Computed values

At the DFT-r2SCAN level, CdBa₂B₂O₆ (C2/m, #12) shows a cell length a of 9.697 angstrom, a lattice parameter b of 5.375 angstrom, a c lattice constant of 6.565 angstrom, a theoretical density of 5.582 g/cm³, an average nearest-neighbor distance of 1.714 angstrom and a lattice parameter β (conventional cell) of 118.7 °. Measurements on it find a = 9.63 Å (on the paper's own axes).
According to DFT-r2SCAN, Al₂Ga₅As₄Sb₃ (R3m, #160) has a cell length a of 4.158 angstrom, a c lattice constant of 71.37 angstrom, a theoretical density of 4.977 g/cm³ and an average nearest-neighbor distance of 2.507 angstrom.
At the DFT-PBEsol level, SnSi₆C (P3m1, #156) (5 GPa) shows a cell length a of 3.651 angstrom, a c lattice constant of 12.50 angstrom, a theoretical density of 3.442 g/cm³, an average nearest-neighbor distance of 2.232 angstrom, a shortest bond length from C to its first coordination sphere of 2.156 angstrom and a maximum first-shell C–neighbour separation r_max of 2.172 angstrom.
According to DFT-r2SCAN, InAu₂Pd (P4/mmm, #123) has a cell length a of 4.113 angstrom, a c lattice constant of 4.138 angstrom, a theoretical density of 14.60 g/cm³ and an average nearest-neighbor distance of 2.908 angstrom.
According to DFT-PBEsol, Pb6S2Se3Te (C2/m) has a cell length a of 18.79 angstrom, a lattice parameter b of 4.313 angstrom, a c lattice constant of 8.625 angstrom, a theoretical density of 8.164 g/cm³, an average nearest-neighbor distance of 2.981 angstrom and a lattice parameter β (conventional cell) of 103.3 °.
At the DFT-r2SCAN level, Cd₄MgO₅ (I4/m, #87) shows a cell length a of 7.315 angstrom, a c lattice constant of 4.623 angstrom, a theoretical density of 7.437 g/cm³ and an average nearest-neighbor distance of 2.224 angstrom.
According to DFT-r2SCAN, InZr₂C (Cm, #8) has a cell length a of 5.812 angstrom, a lattice parameter b of 3.355 angstrom, a c lattice constant of 7.793 angstrom, a theoretical density of 6.978 g/cm³, an average nearest-neighbor distance of 2.519 angstrom and a mean nearest-neighbour (NN) distance of carbon for a coordination number of 6 of 2.302 angstrom. In experiments on InZr2C (P63/mmc), the density is 7.1 g/cm³.
At the DFT-HSE06 level, Ga₂S₂Se (Cc, #9) (under biaxial strain of -3% in the (001) plane) shows a cell length a of 11.11 angstrom, a lattice parameter b of 6.483 angstrom, a c lattice constant of 7.234 angstrom, a theoretical density of 4.172 g/cm³, a maximum first-shell Ga–neighbour separation r_max of 2.436 angstrom and a lattice strain perpendicular to the (001) planes of 1.081 %.